DFT results

Ba3Sb2O8 (R-3m) ((0001) in-plane biaxial strain of +1.2%) was studied in AK13, where its computed smallest direct gap equals 4.185 eV.
HfCd6O8 (Fm-3m) was studied in MACE-MPA-0 (machine-learned potential), where its bulk modulus equals 111 GPa.
ordered Mg0.2Cd0.8S (R3m) was studied in HSE06, where its lowest optical phonon at the zone centre (negative if imaginary) equals 31.54 cm⁻¹.
HfSrSi2O7 (Cmcm) was studied in HSE12, where its computed band gap equals 6.79 eV.
B20 manganese monosilicide (P2_13) ((001) in-plane biaxial strain of +1.5%) was studied in v2-sregTM, where its density of states within about 0.2 eV of the Fermi level equals 0.509 states/eV per atom, its spin polarisation near the Fermi level equals -74.14 % and its largest spin moment on one atom equals 1.091 μB. As measured, unstrained MnSi (P213) has an ordered moment of 0.4 μB (for Mn, roughly, in the limit of 0 K).
KHCl2 (I4/mcm) (in the unit cell of KHBr2) was studied in r2SCAN+D3(BJ), where its static dielectric constant equals 15.6.
Within PET-MAD-S 1.6 (machine-learned potential), HfAsSb (P4/nmm) is found to have a formation energy of -0.51 eV/atom.
Within SevenNet-0 (machine-learned potential), Ti2CoAl (F-43m) is found to have a volume of 14.4 Å³/atom.
GaAl4N5 (R3m) (at 4 GPa) was studied in r2SCAN, where its mean lattice thermal conductivity at 300 K equals 153.1 W/(m K), its lattice thermal conductivity across the c axis at 300 K equals 194.7 W/(m K) and its mean lattice thermal conductivity at 300 K with a single isotope of each element equals 159.3 W/(m K).
Within MACE-MPA-0 (machine-learned potential), AlCuNb4 (I422) is found to have a volume of 17.0 Å³/atom.
ordered Cd0.5Hg0.5S (I-42d) was studied in r2SCAN (remark: without LO-TO splitting), where its highest zone-center phonon equals 282 cm-1.
MgRb2Cl2Br2 (I4/mmm) was studied in LDA, where its hole mass (harmonic mean over directions) equals 1.645 m_e.